First-principles data

| Formula | Symmetry | Case | Functional | Remark | Result | observed |
|---|---|---|---|---|---|---|
| BiGa₄P₃ | No. 215 | - | HSEsol | - | volume per atom 22.2 Å^3/atom | - |
| Ru₇Ta₆ | No. 166 | (101̄1)-oriented surface, 13.1 Å film | r2SCAN meta-GGA | - | E_vac − EF 4.15 eV | - |
| SnGe6Se3Te4 | Cm | neutral Ge-on-Se antisite (site 1 of 3), 56-atom cell, from the pure elements | PET-OMAD-S (machine-learned potential) | - | ΔEf 1.22 eV | - |
| CrV | No. 227 | (111)-oriented surface, 6.6 Å film | MS-B86bl | doubtful: it includes the strain energy of another functional's geometry | E_surf 3.40 J/m2 | - |
| Ga₂IrZr | No. 63 | - | DFT (PBEsol) | - | average DOS within approximately ±0.4 eV of the Fermi level 0.478 states/eV per atom | - |
| IrNiY₂ | No. 225 | - | mBEEF | - | calculated electronic band gap 0.00 eV | - |
| Hf₅NiRu₄ | No. 123 | (101)-oriented surface, 12.5 Å film | r2SCAN meta-GGA | - | E_vac − EF 3.71 eV | - |
| CoPtNi2Al2 | P4mm | Zn substituting for Co, 1 in 4 | DFT (PBEsol) | - | average DOS within approximately ±0.4 eV of the Fermi level 0.729 states/eV per atom; spin polarisation near the Fermi level -18.92 %; total spin moment ms of the cell 3.088 μ_B; maximum local spin moment 1.236 μ_B | - |
| Fe6Co3Pt4Ni3 | Cmmm | - | HSE06 hybrid DFT | - | average DOS within approximately ±0.4 eV of the Fermi level 0.238 states/eV per atom; spin polarisation near the Fermi level -36.05 %; maximum local spin moment 3.454 μ_B | - |
| AgAlLaY | No. 216 | - | DFT (PBEsol) | without LO-TO splitting | highest Γ-point phonon frequency 211 cm⁻¹ | - |
| Ca₄IrO₆ | No. 167 | - | HSE06 hybrid DFT | - | calculated largest gap near EF 2.705 eV; calculated gap between the highest occupied and lowest unoccupied levels 0.988 eV; maximum local spin moment 0.691 μ_B | ordered moment = 0.42 μB (for Ir, 4 K, neutron powder diffraction) |
| Mg6Ag5Sn | Immm | - | WC | - | average DOS within approximately ±0.4 eV of the Fermi level 0.266 states/eV per atom | - |